- Sc$_4$SnO$_2$Se (P-6m2): MACE-MPA-0 (machine-learned potential) VRH shear modulus G 57.78 GPa, isotropic Young's modulus in the Voigt–Reuss–Hill (VRH) scheme 144.7 GPa, elastic tensor component C$_{11}$ 173.3 GPa, elastic tensor component C$_{12}$ 66.17 GPa, elastic tensor component C$_{13}$ 62.53 GPa, elastic tensor component C$_{33}$ 149.8 GPa
- Ta$_3$NbCo$_4$Si$_4$ (P-43m): GAM heat of formation -0.38 eV/atom
- IrSi (P4/nmm): hybrid DFT (HSE06) average volume per atom 13.7 Å³ per atom; vs experiment: IrSi (Pnma): volume = 13.99 Å³/atom (diffraction)
- HfPd$_6$In (P4/mmm): PET-OMat-S (machine-learned potential) heat of formation -0.70 eV/atom
- K2MgBr2I2 (I4/mmm): DFT-PBEsol static relative permittivity 9.8
- FeAs2O (Pmc21), -3.6% uniaxial strain along [100]: SOGGA net magnetic moment μ 0.00 Bohr magnetons per atom
- LiScI$_4$ (P2/m): DFT (LDA) (remark: doubtful) conduction-band effective mass 0.77 m_0
- CsK$_3$Au$_2$Bi$_2$ (Pm): DFT-PBEsol (remark: doubtful) orientationally averaged effective hole mass (harmonic average) 1.637 m_0
- Mo4S7Te (R3m): DFT (r2SCAN) DOS within ~0.4 eV of E$_F$ 0.597 states/eV per atom
- Ni$_2$Ag$_2$SnSb (P4mm): OFR2 heat of formation 0.04 eV/atom
- Ta$_2$Pb (Cmcm): DFT (r2SCAN) D$_{calc}$ 16.05 g cm⁻³, mean nearest-neighbour distance 2.895 Å, a-axis lattice constant 3.625 Å, lattice parameter b 13.71 Å, length of lattice vector c 4.739 Å, mean radius of the first coordination shell around the tantalum site 3.079 Å
- ZnIr2Sn2 (P-3m1): vdW-DF-cx average volume per atom 18.0 Å³ per atom
- YCuTe$_2$O$_8$ (P-1), on the lattice of YCuW2O8: AM05 computed band gap 0.00 eV
- Cd3Hg2S4Te (Imm2), -3% biaxial strain in the (100) plane: PET-MAD-S 1.6 (machine-learned potential) strain-induced change in total energy 11.65 meV/atom, direction-averaged in-plane stress σ$_{ip}$ (positive for tension) -2.209 GPa
- Cs$_2$HgPbS$_4$ (C2): DFT (r2SCAN) static relative permittivity 11.2
- NaNCO (Cmcm): GW (G0W0@HSE06) computed band gap 8.58 eV